Crystal & Symmetry & System & Theory & Remark & Result & measured \\
\hline
Ti$_4$VCN$_4$ & R3m, #160 & O incorporated on the N sublattice (site 3 of 4), doped with 25% oxygen & DFT (PBEsol) & - & DOS within ~0.4 eV of E$_F$ 0.504 states/eV per atom; near-E$_F$ spin polarization 18.73 %; total spin moment m$_s$ of the cell 1.441 μB; highest spin moment of any atom 1.324 μB & - \\
MgZn2O3 & Pmm2 & Ag substituting for Zn (site 3 of 3), 6.25% Ag & PBE+D4 & - & total spin moment m$_s$ of the cell 1 μB; highest spin moment of any atom 0.272 μB & - \\
monoclinic Cu2GeS3 & Cc & (010) surface, 11.1 Å film & PW91 & - & ionization potential (IP) 5.13 eV & - \\
Ca$_2$AsP$_5$ & Cm, #8 & - & DFT (PBEsol) & - & cell volume per atom 19.8 Å3/atom & - \\
Al$_2$NP & P3m1, #156 & (11-20) slab, 3.5 Å thick film & DFT (r2SCAN) & - & ionization potential (IP) 5.97 eV & - \\
3R-calcium disilicide & R-3m, #166 & neutral missing Si atom, supercell size: 48 atoms, chemical potential limit: Si-rich & DFT (r2SCAN) & - & energy of formation 2.63 eV & - \\
Zn$_2$SnSiO$_6$ & R3, #146 & - & SevenNet-l3i5 (machine-learned potential) & - & formation enthalpy -1.75 eV atom⁻¹ & - \\
SrFI & P4/nmm & sheet, 1 layer & PBE+D3 & doubtful & hole effective mass m$_h$* harmonically averaged over directions 0.800 m₀ & - \\
ScInN$_2$ & R-3m, #166 & neutral missing Sc atom, supercell of 28 atoms & DFT (r2SCAN) & doubtful: the moment doesn't fit the electron count, so bands are partly filled on this k-mesh & total spin moment m$_s$ of the cell 2.71 μB; highest spin moment of any atom 0.276 μB & - \\
Si$_3$C$_2$Ge & C2, #5 & (100) slab, 15.2 Å thick film & DFT (r2SCAN) & - & ionization potential (IP) 4.89 eV & - \\
NaReO4 & I41/a & N substituting for O, 12.5% N & DFT (r2SCAN) & - & total spin moment m$_s$ of the cell 1 μB; highest spin moment of any atom 0.522 μB & - \\
Cd$_2$Zn$_3$Se$_3$Te$_2$ & Cm, #8 & Bi incorporated on the Se sublattice (next to 4 Zn), on 1 of 9 sublattice sites & DFT (PBE) & doubtful: it includes the strain energy of another functional's geometry & substitutional energy 2.22 eV & - \\
Zr$_2$Sc$_2$InGa & P-6m2, #187 & - & DFT-LDA & - & mixing enthalpy with respect to P-6m2 Sc$_4$InGa and P-6m2 Zr$_4$InGa 88.84 meV/atom & - \\
chalcopyrite MgSnAs$_2$ & - & neutral As interstitial, supercell of 32 atoms & RPBE & - & calculated highest occupied to lowest unoccupied eigenvalue gap 0.000 eV & - \\
Hf$_3$Sb & P6$_3$/mmc, #194 & - & DFT (PBE) & - & formation enthalpy -0.22 eV atom⁻¹ & - \\
SnGe$_2$ & P3m1, #156 & neutral missing Sn atom (site 2 of 2), supercell size: 24 atoms, chemical potential limit: Sn-rich & DFT (r2SCAN) & - & energy of formation 2.09 eV & - \\
ZrMoTe8 & P422 & - & PET-OMat-S (machine-learned potential) & - & cell volume per atom 30.5 Å3/atom & - \\
TiO2(B) & C2/m & - & DFT (PBEsol) & - & closest atom–atom distance 1.768 angstrom & - \\
Hf$_2$ZrCN$_2$ & Imm2, #44 & -1% biaxial strain in the (001) plane, indexed on the ordered cell & DFT-LDA & - & cell parameter a 3.170 angstrom; unit-cell edge length b 4.474 angstrom; cell length c 9.681 angstrom & - \\
ThSiO4 & I41/amd & La substituting for Th, 1 in 8 & DFT (r2SCAN) & - & substitutional energy 4.00 eV & - \\
HfZrTiN3 & P3m1 & Pb substituting for Hf, 1 in 4 & DFT-LDA & - & DOS within ~0.4 eV of E$_F$ 0.311 states/eV per atom & - \\
LiAg2Cd & Fm-3m & (110) surface, 9.1 Å film & DFT (PBEsol) & - & electron work function 4.05 eV & - \\
orthorhombic sodium fluoroborate & - & - & CHGNet 0.3.0+D3(BJ) (machine-learned potential) & - & cell volume per atom 11.8 Å3/atom & volume = 12.11 Å³/atom (diffraction) \\
PbCdSSe & P3m1, #156 & (11-20) slab, 4.1 Å thick film & HSE06@PBE & - & ionization potential (IP) 5.58 eV & - \\
SnO & Pmn21 & sheet, 3 layers & rVV10 & - & CBM depth below vacuum 3.46 eV & SnO (P4/nmm): electron affinity = 3.8 eV (printed film about 4 nm thick, UPS) \\
WMoTe$_4$ & Pmmn, #59 & nanosheet, number of layers: 2 & rev-vdW-DF2 & - & CBM depth below vacuum 3.97 eV & - \\
Cu$_4$BiAsP$_2$S$_4$ & Pm, #6 & - & DFT (PBEsol) & - & mean nearest-neighbour (NN) distance of arsenic for a coordination number of 2 2.328 angstrom; mean nearest-neighbour (NN) distance of phosphorus for a coordination number of 2 2.200 angstrom & - \\
beta-Y2Si2O7 & C2/m & (110) surface, 16.3 Å film & SevenNet-0 (machine-learned potential) & - & specific surface energy 0.98 J/m² & - \\
δ-tungsten mononitride & P-6m2, #187 & C incorporated on the N sublattice, on 1 of 18 sublattice sites & DFT-LDA & - & DOS within ~0.4 eV of E$_F$ 0.477 states/eV per atom & - \\
Mg$_2$CdSnO$_4$ & Pm, #6 & Cu incorporated on the Mg sublattice (site 1 of 2), on 1 of 8 sublattice sites & rev-vdW-DF2 & - & cell parameter a 3.518 angstrom; unit-cell edge length b 3.979 angstrom; cell length c 7.493 angstrom; avg. dopant–NN distance (5 neighbors) 2.254 angstrom; ΔV/V (per-atom volumes) 0.596 % & - \\
hafnium mononitride (HfN) & P6$_3$/mmc, #194 & (10-10) slab, 8.1 Å thick film & PET-MAD-S 1.6 (machine-learned potential) & - & specific surface energy 2.46 J/m² & - \\
CdZnS$_2$ & P3m1, #156 & (11-20) slab, 5.9 Å thick film & SevenNet-0+D3(BJ) (machine-learned potential) & - & specific surface energy 0.57 J/m² & - \\